DFT results

- pyrite-type PtP2 (Pa-3): r2SCAN calculated band gap 1.3 eV
- AgMg2GaS4 (Pmn21): PBEsol lattice constant a 8.003 Å, lattice constant b 6.741 Å, lattice constant c 6.456 Å
- L10 FePt (P4/mmm, no. 123), neutral B_i, 32-atom supercell at +1.6% equibiaxial strain parallel to (001), Fe-rich growth conditions: SevenNet-0 (machine-learned potential) defect formation energy 0.0 eV
- Al2CTe (R3m): HSE06 (remark: doubtful: the step to a band edge, which was taken from another method's bands, may not hold here) calculated widest gap near the Fermi level 0.377 eV, calculated gap between filled and empty levels 0.377 eV
- Al2Ga3InN6 (P3m1, no. 156), C_N (site 3 of 6), 1 out of 18: HSE06+D3(BJ) (remark: doubtful: differences from other cells or methods may come from unequal k-meshes, smearings or other settings) calculated widest gap near the Fermi level 1.521 eV, net spin moment of the cell 0.000 μB, largest spin moment on one atom 0.000 μB
- ordered Mg0.5Zn0.5O (P-4m2, no. 115), neutral Va_O, supercell size: 32 atoms, reference: pure elements: LDA defect formation energy 5.4 eV
- ordered In0.5Ga0.5Te, neutral Va_Te (next to 3 Ga) in a sheet, 36-site supercell: PBEsol ionization energy 5.2 eV
- VW3Ge2Si6 (C2/m), (100) surface, 11.8 Å film: r2SCAN work function 4.6 eV
- Mg3Zn3SSe5 (Cm), (010) surface, 6.2 Å film: HSE06@PBE ionization energy 6.6 eV
- alpha-SeSn (Pnma, no. 62), 2D form, number of layers: 3: HSE06@PBE calculated smallest direct gap 1.404 eV; vs observed: bulk SeSn (orthorhombic layered, Pnma): smallest direct gap = 1.06 eV (single crystal, 300 K, spectroscopic ellipsometry)
- GeMgO3 (R32, no. 155), neutral O_i, 40-site supercell: PBEsol largest shift of a host atom 0.703 Å
- rock-salt FRb, (001) surface, 23.0 Å slab: PBE+D3(BJ) ionization energy 5.7 eV